Calculated properties

We ran r2SCAN+D3(BJ) on Mg2AsCl [P3m1] (+2.4% biaxial strain in the (0001) plane) and found that its mean atomic volume is 23.3 A^3/atom.
We ran revPBE on cuprite (Cu$_2$O) (remark: doubtful) and found that its speed of sound (longitudinal, polycrystalline) is 3.832 km/s, its polycrystalline transverse sound velocity is 1.204 km/s and its Θ$_D$ (elastic) is 171.1 K. As measured, it has a longitudinal speed of sound of 4.5 km/s (single crystal) and a Debye temperature of 188 K (cuprite, 298 K).
We ran MACE-MPA-0 (machine-learned potential) on orthorhombic ordered Sn$_{0.5}$Si$_{0.25}$Ge$_{0.25}$S$_2$ [Imm2] and found that its lowest zone-center optical phonon frequency (negative if imaginary) is -263.5 cm⁻¹.
When antifluorite Mg$_2$Pb (at 2 GPa) is calculated with DFT (r2SCAN) (remark: doubtful: the gap is so narrow that the bands may be inverted), the electron effective mass m* is 0.24 m₀. Measurements on Mg2Pb (Fm-3m) at ambient pressure find an electron mass of 0.04 m_e.
When rhombohedral ordered ZnSn$_{0.5}$Si$_{0.5}$O$_3$ [R3] is calculated with rigid-ion Morse (force field), the Voigt–Reuss–Hill shear modulus is 67.81 GPa, the Young's modulus E in the Hill approximation is 178.1 GPa, the single-crystal elastic constant C11 is 325.7 GPa, the single-crystal elastic constant C12 is 140.6 GPa, the single-crystal elastic constant C13 is 67.91 GPa and the single-crystal elastic constant C33 is 256.0 GPa.
We ran DFT (r2SCAN) on rhombohedral TaWMoN$_3$ [R3] and found that its mean atomic volume is 10.3 A^3/atom.
We ran optB88-vdW on H<sub>8</sub>NbSb [Cmmm] and found that its mean atomic volume is 10.3 A^3/atom.
We ran DFT-PBE on tetragonal LaAgOS [P4/nmm] and found that its unit-cell parameter a is 4.090 Å, its cell length c is 9.102 Å, its mass per unit volume is 6.432 g/cm^3 and its mean distance to the closest neighbouring atom is 2.539 Å. In the lab, it shows a = 4.067, c = 9.063 Å (diffraction) and a density of 6.3 g/cm³ (directly measured, not from X-ray cell, measured density).